CrAlMgO$_{4}$ spinel (Imma) was studied in r²SCAN+U, where its density equals 4.00 g/cm³ and its energy above competing phases equals 1 meV/atom. MoTaSe$_{4}$ (P$\bar{6}$m2) was studied in r²SCAN, where its density equals 7.25 g/cm³, its energy above competing phases equals 13 meV/atom, its cohesive energy equals 4.78 eV/atom and its states at Fermi level equals 0.23 per eV per atom. Within r²SCAN, ScZn$_{3}$NaS$_{5}$ (P$\bar{3}$m1) is found to have a density of 3.55 g/cm³, an energy above competing phases of 17 meV/atom and a cohesive energy of 3.81 eV/atom. Within r²SCAN, A15 IrV$_{3}$ is found to have a net moment of 0.0 μB per atom. WO$_{2}$Cl$_{2}$ (Pmc2$_{1}$) was studied in r²SCAN+D4, where its theoretical band gap equals 2.5 eV. Experiment gives WO2Cl2 (Cc) a band gap of 2.8 eV (UV-vis diffuse reflectance). Within r²SCAN, Sn$_{7}$HfBa$_{8}$O$_{24}$ (Pm$\bar{3}$m) is found to have a volume of 14 Å³ per atom. Within GGA-PBEsol, LaF3 (P63/mmc) is found to have a change of the mean refractive index with pressure of 1.91 10⁻³ per GPa, a largest stress-optic coefficient of 10.96 per TPa, a largest acousto-optic figure of merit for longitudinal sound of 1.37 10⁻¹⁵ s³/kg and a largest Brillouin figure n⁷p²/ρv of 15.3 10⁻⁹ m² s/kg. NaBa4Nb3S12 (P1) was studied in r²SCAN+rVV10, where its bulk modulus equals 26 GPa. Within r²SCAN, averaged at 300 K, YKS$_{2}$ (R$\bar{3}$m) is found to have a mean hole mass of 0.91 mₑ. Within r²SCAN+rVV10, SnCs$_{2}$Sb$_{2}$ (Ibam) (remark: without LO-TO splitting) is found to have a top optical phonon of 189 cm⁻¹. Cd$_{2}$PtBa (Cmcm) was studied in anisotropic Eliashberg theory in PBEsol, where its superconducting temperature by anisotropic Eliashberg theory equals 0.2 K. K$_{2}$NbO$_{4}$H (P1) was studied in r²SCAN (remark: without LO-TO splitting), where its top optical phonon equals 3761 cm⁻¹.